Calculated properties

| formula | space group | case | method | result | experiment |
|---|---|---|---|---|---|
| TiNb3Co4 | P4/mmm | +2% biaxial strain in the (001) plane | DFT-PBE | lattice parameter a 6.241 angstrom; c lattice constant 2.964 angstrom; density 8.087 g cm⁻³; mean nearest-neighbour (NN) spacing 2.622 angstrom; shortest Nb–X distance (X in the first shell) 2.660 angstrom; longest Nb bond length in the first coordination shell 3.121 angstrom | - |
| N12 Ta5 W5 | P321 | - | DFT-PBEsol | lattice parameter a 5.048 angstrom; c lattice constant 10.56 angstrom; density 14.19 g cm⁻³; mean nearest-neighbour (NN) spacing 2.102 angstrom; shortest W–X distance (X in the first shell) 2.098 angstrom; longest W bond length in the first coordination shell 2.197 angstrom | - |
| Hf1 O8 Ti1 Zr2 | P1 | -0.5% biaxial strain in the (100) plane | DFT (LDA) | lattice parameter a 5.018 angstrom; cell length b 5.063 angstrom; c lattice constant 5.156 angstrom; density 6.901 g cm⁻³; mean nearest-neighbour (NN) spacing 2.003 angstrom; shortest Zr–X distance (X in the first shell) 2.031 angstrom | - |
| NbAs | I41md | -2% biaxial strain in the (110) plane | DFT-PBEsol | lattice parameter a 3.420 angstrom; c lattice constant 11.36 angstrom; density 8.390 g cm⁻³; mean nearest-neighbour (NN) spacing 2.554 angstrom; shortest Nb–X distance (X in the first shell) 2.554 angstrom; longest Nb bond length in the first coordination shell 2.618 angstrom | unstrained NbAs (NbAs type, I41md): a = 3.452, c = 11.68 Å; unstrained NbAs (tetragonal, I41md): density 7.93 g/cm³ |
| Al1 Ga2 P3 | I-4m2 | +2% biaxial strain in the (001) plane | DFT-PBEsol | lattice parameter a 3.931 angstrom; c lattice constant 16.02 angstrom; density 3.479 g cm⁻³; mean nearest-neighbour (NN) spacing 2.376 angstrom; shortest Al–X distance (X in the first shell) 2.377 angstrom; longest Al bond length in the first coordination shell 2.377 angstrom | - |
| Gd1 O8 Rb1 W2 | C2/c | - | PBE+U | lattice parameter a 11.12 angstrom; cell length b 10.85 angstrom; c lattice constant 7.505 angstrom; lattice parameter β (conventional cell) 130.4 ° | a = 10.695, b = 10.502, c = 7.606 Å (single crystal, 295 K, single-crystal X-ray diffraction, on the paper's own axes) |
| Fe6 Ga4 Li1 | R-3m | - | DFT-PBEsol | lattice parameter a 4.990 angstrom; c lattice constant 19.39 angstrom; density 7.398 g cm⁻³; mean nearest-neighbour (NN) spacing 2.428 angstrom; shortest Fe–X distance (X in the first shell) 2.414 angstrom; longest Fe bond length in the first coordination shell 2.695 angstrom | - |
| Co1 Rh1 | R-3m | -1.5% biaxial strain in the (0001) plane | DFT-PBE | lattice parameter a 2.601 angstrom; c lattice constant 12.82 angstrom; density 10.73 g cm⁻³; mean nearest-neighbour (NN) spacing 2.601 angstrom; shortest Rh–X distance (X in the first shell) 2.601 angstrom; longest Rh bond length in the first coordination shell 2.611 angstrom | - |